Simulation summary

DFT-HSE06 gives CaPbN2 in R-3m, rhombohedral a calculated band gap E_g of 1.0 eV.
DFT-HSE06 predicts that Rb4MgO3 in P-1, triclinic has a calculated band gap E_g of 2.7 eV.
DFT-r2SCAN predicts that La7Se10 in P-1, triclinic has a calculated band gap E_g of 0.0 eV.
DFT-HSE06 gives BaBiO3 (barium bismuthate) in R3, rhombohedral a calculated band gap E_g of 2.8 eV.
HSEsol gives Bi10Ge4O23 in P1, triclinic a calculated band gap E_g of 3.1 eV.
HSE06+D3 gives Li2Ca5(CO3)6·2H2O in Pc, monoclinic a calculated band gap E_g of 7.0 eV.
DFT-HSE06 gives Eu2Te4O11 in C2/c a calculated band gap E_g of 2.6 eV.
DFT-HSE06 gives AlTiNbO6 in Cmmm a calculated band gap E_g of 3.4 eV.
DFT-HSE06 gives HgSbTeF7 in P-1 a calculated band gap E_g of 2.0 eV.
DFT-r2SCAN gives V3WRe4OsAl in I4/mmm, tetragonal a calculated band gap E_g of 0.0 eV.
DFT-HSE06 gives NaSr4GdYAl(BO3)6 in P1, triclinic a calculated band gap E_g of 6.7 eV.
DD-RSH-CAM with spin-orbit coupling predicts that tetrarooseveltite (bismuth(III) arsenate) has a calculated band gap E_g of 4.7 eV.
DFT-HSE06 gives NaSi19C18H15 in P1 a calculated band gap E_g of 2.8 eV.
DFT-HSE06 gives CuGaO2 (copper gallium oxide) in P-4m2, tetragonal a calculated band gap E_g of 0.5 eV. In the lab, CuGaO2 (delafossite) shows an optical gap of 3.6 eV (direct absorption edge).
DFT-HSE06 gives Ba2BiTaO6 in R-3 a calculated band gap E_g of 3.6 eV. As measured, Ba2BiTaO6 (R-3) has a band gap of 3.2 eV (film, 40 nm, optical absorption).
DFT-r2SCAN predicts that NiB48As8 in Cm, monoclinic has a calculated band gap E_g of 1.5 eV.
DFT-HSE06 predicts that LiMgZn2GaO5 in P21, monoclinic has a calculated band gap E_g of 3.9 eV.
DFT-HSE06 gives Mg24HgZn7O32 in Pm-3m, cubic a calculated band gap E_g of 3.1 eV.
DFT-r2SCAN gives Cu3Cd2Ga in P63/mmc, hexagonal a calculated band gap E_g of 0.0 eV.
DFT-r2SCAN predicts that AgMg2AlS4 in I-4 has a calculated band gap E_g of 2.9 eV.
DFT-HSE06 gives Cu7Se4 in I41, tetragonal a calculated band gap E_g of 0.0 eV.
DFT-r2SCAN gives Na2Zn3O4 in C2/c, monoclinic a calculated band gap E_g of 1.7 eV.
DFT-HSE06 predicts that Rh4Pd4Zn6Te in P4mm, tetragonal has a calculated band gap E_g of 0.0 eV.
DFT-HSE06 predicts that ScTaO4 in P21/c has a calculated band gap E_g of 4.8 eV.
DD-r²SCANH gives olivine-type calcium thiosilicate a calculated band gap E_g of 5.2 eV.
G0W0 with spin-orbit coupling predicts that orthorhombic bismuth niobate has a calculated band gap E_g of 4.3 eV. In the lab, BiNbO4 (Pnna) shows a band gap of 3.08 eV (powder, diffuse reflectance).
HSE06+D3 gives SiSe2 (silicon diselenide) in P42/nmc, tetragonal a calculated band gap E_g of 1.8 eV. Experiment gives SiSe2 (phase not stated) a band gap of 2.4 eV.
DD-RSH-CAM gives K2Dy4Cu4S9 in C2/m, monoclinic (remark: 4f levels left out) a calculated band gap E_g of 2.3 eV.
DFT-r2SCAN gives Co2Ge3 in P-3m1, trigonal a calculated band gap E_g of 0.0 eV.
DFT-HSE06 gives AlHfTaO6 in Pbcn, orthorhombic a calculated band gap E_g of 5.3 eV.
r²SCANh gives Li2BeSi2Te2Se4 in Fdd2, orthorhombic a calculated band gap E_g of 2.8 eV.
GW (G0W0@r²SCAN) gives chalcopyrite-type ZGP (start: r²SCAN) a calculated band gap E_g of 2.0 eV. Experimentally, it has a band gap of 2.2 eV (chalcopyrite, 298 K).